{"formula": "In2Au2Sn3", "sg": "I4/mmm", "case": "ε_[010] = +1%, uniaxial", "xc": "PET-OMat-S (machine-learned potential)", "volume [A^3/atom]": 24.7}
{"formula": "SrMgCu2As2", "sg": "P-3m1", "xc": "hybrid DFT (HSE06)", "calculated smallest direct gap [eV]": 0.728}
{"formula": "Na2Zn3Cd5P2As4", "sg": "Fmm2", "xc": "hybrid DFT (HSE06)", "calculated band gap Eg [eV]": 0.56}
{"formula": "Mn2PdAl3", "sg": "P4/mmm", "case": "spins alternating (110) planes", "xc": "DFT (r2SCAN)", "total magnetic moment per atom [Bohr magnetons per atom]": 0.00}
{"formula": "Cr4Zn2CAs", "sg": "P-3m1", "xc": "DFT-PBEsol", "bulk modulus B [GPa]": 174}
{"formula": "scandium(III) telluride", "sg": "Fddd", "xc": "DFT-PBEsol", "length of lattice vector a [Å]": 8.143, "b-axis lattice constant [Å]": 11.53, "unit-cell edge length c [Å]": 24.36, "ρ_calc [g/cm3]": 5.493, "average nearest-neighbor distance [Å]": 2.886, "expt.": "a = 8.222, b = 11.629, c = 24.608 Å (298 K, diffraction, on the paper's own axes); Sc2Te3 (phase not stated): density 5.29 g/cm³"}
{"formula": "D019 Ni3Sn", "xc": "DFT-PBEsol", "volume [A^3/atom]": 12.4, "expt.": "volume 12.89 Å³/atom (diffraction)"}
{"formula": "Zr2PdNi3Al2", "sg": "P3m1", "xc": "DFT (r2SCAN)", "length of lattice vector a [Å]": 4.121, "unit-cell edge length c [Å]": 8.242, "ρ_calc [g/cm3]": 7.110, "average nearest-neighbor distance [Å]": 2.516}
{"formula": "Ga4SbBi3", "sg": "R3m", "xc": "DFT-PBEsol", "N(E) within ~0.2 eV of EF [states/eV per atom]": 0.082}
{"formula": "C18Br6", "sg": "Fdd2", "case": "under 1.5 GPa", "xc": "rVV10", "volume [A^3/atom]": 17.6, "expt.": "C18Br6 (Fdd2) at ambient pressure: volume 19.28 Å³/atom (150 K, diffraction)"}
{"formula": "Ba2Bi2O7", "sg": "C2/m", "case": "(010) biaxial strain, ε = -1.2%", "xc": "hybrid DFT (HSE06)", "calculated band gap Eg [eV]": 2.62}
{"formula": "Br", "sg": "Cmce", "case": "at 4 GPa", "xc": "r2SCANh", "calculated band gap Eg [eV]": 2.35}
{"formula": "V2Se5", "sg": "Pmmn", "xc": "mBEEF", "remark": "doubtful: it includes the strain energy of another functional's geometry", "formation energy [eV per atom]": -0.32}
{"formula": "Na2UO4", "sg": "Pbam", "case": "+4.5% shear strain between [010] and [100]", "xc": "DFT-PBEsol", "remark": "doubtful", "average electron effective mass [mₑ]": 8.89}
{"formula": "Cr5Ga2C3", "sg": "R-3m", "xc": "PBEsol+DMFT", "largest long-lived d-shell local moment in the paramagnetic state [μ_B]": 0.514, "maximum short-time (τ = 0) d-shell moment [μ_B]": 1.978, "quasiparticle mass enhancement factor m*/mb": 1.422}
{"formula": "CaTiSe3", "sg": "Pm-3m", "xc": "hybrid DFT (HSE06)", "remark": "doubtful: it includes the strain energy of another functional's geometry", "formation energy [eV per atom]": -1.26}